Simulation summary

[DFT-r2SCAN] hexagonal NaLiTe (P6₃/mmc, no. 194): G = 15 GPa, modulus of elasticity = 37 GPa
[r2SCAN+rVV10] YMnSi (P4/nmm): total magnetic moment per atom = 0.00 μB per atom
[DFT-HSE06] orthorhombic AgBa₂O₃ (Immm, no. 71): maximum magnetic moment on an individual atom = 0.26 Bohr magnetons, magnetisation μ0M = 0.00 T
[r2SCAN+rVV10] Ba2Mn2SnAs4 (P-4m2): calculated density = 5.75 g/cm3, crystal binding energy relative to isolated atoms = 3.88 eV per atom
[DFT-r2SCAN] KLi2F3 (Cmc21): calculated density = 2.42 g/cm3, signed distance to the hull of all other phases (positive above) = 24 meV/atom, crystal binding energy relative to isolated atoms = 4.17 eV per atom
[DFT-HSE06] rhombohedral KErO₂ (R3̄m, no. 166) (remark: 4f levels left out): calculated band gap = 5.64 eV
[r2SCAN+rVV10] monoclinic LaPCl (P2₁/c, no. 14): total magnetic moment per atom = 0.00 μB per atom
[r2SCAN+U+rVV10] monoclinic MnTiI₄ (C2/m, no. 12): calculated min. direct gap = 2.12 eV
[r2SCAN+rVV10] ScZn3P3 (R3m): calculated density = 4.40 g/cm3, signed distance to the hull of all other phases (positive above) = 13 meV/atom, crystal binding energy relative to isolated atoms = 3.50 eV per atom
[PBEsol, Reuss's bound at 300 K] tetragonal lithium aluminum oxide (I4̄2d, no. 122): Reuss-averaged bulk modulus at room temperature (PBEsol) = 90 GPa
[PBEsol, quasi-harmonic to first order] rhombohedral bismuth scandate (R3c, no. 161): mean linear thermal expansivity at room temperature calculated with the PBEsol functional = 7.8 ppm/°C, mean linear CTE (300–1000 K, PBEsol) = 8.8 ppm/°C, average Grüneisen parameter at room temperature (PBEsol) = 0.92
[DFT-PBE] orthorhombic Dy₂ReOsB₄ (Pmn2₁, no. 31): average volume per atom = 12.6 Å³/atom
[r2SCAN+U] CoV2O6 (I4/mmm): maximum magnetic moment on an individual atom = 2.48 Bohr magnetons, magnetisation μ0M = 0.00 T, energy of the lowest non-ferromagnetic order relative to the ferromagnetic state = -14 meV per magnetic atom [experimental value: CoV2O6 (C2/m): ordered moment 4.77 μB (for Co, 4 K, neutron powder diffraction); CoV2O6 (P-1): saturation moment per atom 0.3222 μB (powder, in a saturating field, 2 K, magnetisation isotherm)]
[r2SCAN+rVV10] Cs4Au6S5 (P31m): calculated density = 6.59 g/cm3, signed distance to the hull of all other phases (positive above) = -2 meV/atom, crystal binding energy relative to isolated atoms = 3.50 eV per atom
[DFT-r2SCAN] rhombohedral ZrNbIr₂Sn₂(0001) surface (R3m, no. 160): γ_surf = 1.61 J/m2
[DFT-r2SCAN] orthorhombic EuNiGa (Pnma, no. 62): B0 = 71 GPa
[DFT-HSE06] monoclinic WMo₂S₅ (Cm, no. 8): calculated band gap = 0.89 eV
[DFT-HSE06] monoclinic CuNi(TeO₃)₂ (P2₁/m, no. 11): average volume per atom = 12.0 Å³/atom
[DFT-PBE] trigonal Mn₃Fe (P3̄m1, no. 164): G = 95 GPa, modulus of elasticity = 217 GPa
[DFT-PBE] tetragonal CaAu₂Ge₂ (I4/mmm, no. 139): total magnetic moment per atom = 0.00 μB per atom
[DFT-r2SCAN] monoclinic CaHf₂O₅ (Cc, no. 9): average volume per atom = 12.9 Å³/atom
[DFT-r2SCAN] cubic RaHfO₃ (Pm3̄m, no. 221): calculated density = 10.01 g/cm3, signed distance to the hull of all other phases (positive above) = -55 meV/atom, crystal binding energy relative to isolated atoms = 6.84 eV per atom
[DFT-PBE] orthorhombic La₂NiCuZn₂ (Pmc2₁, no. 26): calculated density = 7.16 g/cm3, crystal binding energy relative to isolated atoms = 3.50 eV per atom, total DOS at the Fermi energy = 0.59 per eV per atom
[DFT-r2SCAN] monoclinic Y₄AsP₃ (C2/m, no. 12): calculated density = 4.65 g/cm3, signed distance to the hull of all other phases (positive above) = 3 meV/atom, crystal binding energy relative to isolated atoms = 5.54 eV per atom, total DOS at the Fermi energy = 0.07 per eV per atom